| formula | symmetry | system | expt. | functional | remark | result |
|---|---|---|---|---|---|---|
| BaSbH | P1, #1 | under biaxial strain of +1.5% in the (010) plane | - | DFT (PBEsol) | doubtful: the gap is so narrow that the bands may be inverted | directionally averaged hole effective mass (harmonic mean) 0.544 m_e |
| MgZnGa2Al2O8 | Imm2, #44 | under biaxial strain of -1.5% in the (001) plane, other dimensions fixed | - | DFT (PBEsol) | doubtful | directionally averaged hole effective mass (harmonic mean) 1.989 m_e |
| hexagonal strontium nickelate | - | under biaxial strain of +0.8% in the (11-20) plane | - | AM05 | doubtful | directionally averaged hole effective mass (harmonic mean) 3.210 m_e |
| Mg10SeSTe8 | C222, #21 | - | - | r2SCAN meta-GGA | - | directionally averaged hole effective mass (harmonic mean) 0.533 m_e |
| caesium lead bromide | P4/mbm, #127 | [001] axis strained uniaxially by -3% | unstrained CsPbBr3 (Pnma): hole mass 0.26 m_e (angle-resolved photoelectron spectroscopy) | r2SCAN+D3(BJ) | - | directionally averaged hole effective mass (harmonic mean) 0.209 m_e |
| Mg2Pb3Se3S2 | Imm2, #44 | [100] axis strained uniaxially by +1.5% | - | DFT (PBEsol) | - | directionally averaged hole effective mass (harmonic mean) 0.294 m_e; strain energy 1.230 meV per atom; axial stress under uniaxial loading (tensile positive) 1.106 GPa |
| AgAl2S3I | Cm, #8 | - | - | DFT-LDA | doubtful | directionally averaged hole effective mass (harmonic mean) 1.032 m_e |
| ScSb3S3Te3 | Pm, #6 | - | - | rMS-RPBEl | - | directionally averaged hole effective mass (harmonic mean) 0.177 m_e |
| C8H9ClN2O3 | P-1, #2 | - | - | DFT-LDA | doubtful | directionally averaged hole effective mass (harmonic mean) 4.656 m_e |
| Sr2ZrHfO6 | Fm-3m, #225 | with the lattice vectors of Sr2ZrTiO6 | - | r2SCAN meta-GGA | doubtful | directionally averaged hole effective mass (harmonic mean) 1.260 m_e |
| Sr2SiS4 | Ama2, #40 | - | - | DFT-LDA | - | directionally averaged hole effective mass (harmonic mean) 1.496 m_e |
| double perovskite strontium aluminum tantalate | - | - | - | WC | doubtful | directionally averaged hole effective mass (harmonic mean) 1.139 m_e |
| C8H18N2O4 | C2/m, #12 | P = 4 GPa | - | optB86b-vdW | doubtful | directionally averaged hole effective mass (harmonic mean) 2.057 m_e |
| BaSrAgSb | F-43m | - | - | r2SCAN meta-GGA | - | directionally averaged hole effective mass (harmonic mean) 0.193 m_e; median optical transition energy 1.128 eV |
| α-strontium metasilicate | C2/c, #15 | under biaxial strain of -1.5% in the (010) plane, other dimensions fixed | - | r2SCAN meta-GGA | doubtful | directionally averaged hole effective mass (harmonic mean) 4.350 m_e |
| Nb2GeO6 | C2/c | - | - | r2SCAN meta-GGA | - | directionally averaged hole effective mass (harmonic mean) 1.458 m_e |
| carbon dioxide | P4_2/mnm, #136 | P = 1.5 GPa | - | rVV10 | doubtful: two programs disagree under rVV10 | directionally averaged hole effective mass (harmonic mean) 2.557 m_e |
| Mg2CdZnS4 | P3m1, #156 | under biaxial strain of +1.2% in the (0001) plane | - | DFT (PBEsol) | - | directionally averaged hole effective mass (harmonic mean) 0.627 m_e; strain energy 1.894 meV per atom; mean in-plane stress (negative in compression) 1.236 GPa |
| AlO | Imm2 | on the lattice of GaO | - | mBJ | - | directionally averaged hole effective mass (harmonic mean) 1.545 m_e |
| double perovskite Ba2ScNbO6 | - | - | - | MGGAC | doubtful | directionally averaged hole effective mass (harmonic mean) 1.388 m_e |
| ScHI2 | R3m | +3% shear strain between [1-100] and [0001] | - | rVV10 | - | directionally averaged hole effective mass (harmonic mean) 1.088 m_e; strain energy 0.560 meV per atom; shear stress 0.257 GPa |
| rubidium fluoride | R3m, #160 | - | - | HISS | doubtful | directionally averaged hole effective mass (harmonic mean) 3.514 m_e |
| CuCNS | P63mc | -4.5% uniaxial strain along [11-20], other dimensions held | - | r2SCAN meta-GGA | - | directionally averaged hole effective mass (harmonic mean) 0.825 m_e; strain energy 7.292 meV per atom; axial stress under uniaxial loading (tensile positive) -2.845 GPa |
| W3MoS8 | Imm2, #44 | under biaxial strain of -1% in the (010) plane | - | r2SCAN+D3(BJ) | - | directionally averaged hole effective mass (harmonic mean) 0.710 m_e; strain energy 3.665 meV per atom; mean in-plane stress (negative in compression) -3.192 GPa |